First-principles data

* moissanite-6H (SiC): HSE12s calculated widest gap near the Fermi level 2.955 eV, calculated gap between filled and empty levels 2.955 eV; vs expt.: band gap = 3.0 eV (6H, UV-Vis-NIR transmission)
* IrInO₄ (I4₁md), neutral antisite Ir on the In sublattice, 24-atom cell, from the pure elements: SevenNet-l3i5 (machine-learned potential) defect formation energy 1.21 eV
* LaPt4Al3 (R-3m), Zn substituting for Al (8-fold site), 1 in 21: PBEsol substitution energy 1.05 eV
* ullmannite-type IrBiTe, (0 0 1)-oriented surface, 6.5 Å film: r2SCAN calculated band gap 0.43 eV
* RuNi₃Si₈ (Fmmm), As dopant on a Si site, 1 in 16: optB88-vdW (remark: doubtful: it includes the strain energy of another functional's geometry) substitution energy 0.75 eV
* AuSbS2 (P-1): PBEsol bulk modulus 20 GPa
* La₃FeGa₃Ge₂ (P6̄2m): r2SCAN volume 22.0 Å³/atom
* W₃SnS₇Se (P3m1), neutral vacant W site (site 2 of 3), 36-atom cell: r²SCAN+SOC density of states within about 0.4 eV of the Fermi level 0.092 states/eV per atom